Simulation summary

| compound | symmetry | case | method | result | measured |
|---|---|---|---|---|---|
| Sc4Co7Ge6 | Im-3m | - | r²SCAN | average volume per atom 14 A^3/atom | - |
| Sc2S3 | Pnma | - | HSE | calculated E_g^dir 1.14 eV | Sc2S3 (Fddd): band gap = 2.53 eV (powder, diffuse reflection spectroscopy) |
| Mn2F5 | Cmmm | - | r2SCAN+U | ΔH_f -2.8 eV per atom | - |
| InS | R-3m | - | HSE | calculated electronic band gap 0.7 eV | InS (Pnnm): band gap = 1.9 eV (single crystal, 300 K, optical measurements) |
| BaNiRuSb2 | P4/nmm | - | r²SCAN | total magnetic moment per atom 0.0 Bohr magnetons per atom | - |
| Rb2NaRuBr6 | P-3m1 | - | r²SCAN | total magnetic moment per atom 0.0 Bohr magnetons per atom | - |
| Nb2Mo2O11 | C2 | - | r²SCAN | total magnetic moment per atom 0.0 Bohr magnetons per atom | - |
| Ni2Pt3Al3 | Cmmm | - | the learned potential PET-OMATPES, at its own relaxed structure and not DFT's | volume per atom (ML potential) 13.37 A^3/atom; energy of formation ΔE_f from a machine-learned interatomic potential -0.820 eV per atom; machine-learning force field (MLFF) energy above rival phases 31 meV per atom | - |
| Ca3GeN3 | R-3 | - | evGW0 from r2SCAN | minimum vertical QP gap in eigenvalue-only self-consistent GW with fixed W (evGW0) 1.98 eV | - |
| Ta6CN2 | P-3m1 | - | r²SCAN | total magnetic moment per atom 0.0 Bohr magnetons per atom | - |
| KCuGaF6 | P4mm | - | r²SCAN | mass density 3.83 g/cm3; energy relative to the most stable decomposition products 38 meV per atom; cohesive energy per atom 4.02 eV per atom | - |
| MnSe | P-43m | transition: Curie | PBE+U linear response, mean field | MFA Curie temperature from linear-response J_ij 887 K | - |
| Ca7Mg6 | P6/mmm | - | r²SCAN | average volume per atom 33 A^3/atom | - |
| K2BaAs2 | I4/mmm | - | HSE | calculated electronic band gap 0.0 eV | - |
| NaTaO3 | Im-3 | - | PET-MAD, harmonic (on a structure that the potential relaxed and DFT didn't) | lowest zone-center optical phonon frequency (MLIP, imaginary shown as negative) 31 cm⁻¹; ML-potential frequency of the top Gamma-point phonon excluding the LO shift 881 cm⁻¹; phonon ω_min over cell-doubling q (ML potential, < 0 if imaginary) 41 cm⁻¹; most negative phonon frequency (MLIP, 0 if no imaginary modes) 0 cm⁻¹; MLIP maximum phonon frequency 911 cm⁻¹; average vibrational frequency calculated with a machine-learned force field 309 cm⁻¹ | - |
| ScV2B4C | P63/mmc | no spin | r²SCAN | average volume per atom 9 A^3/atom | - |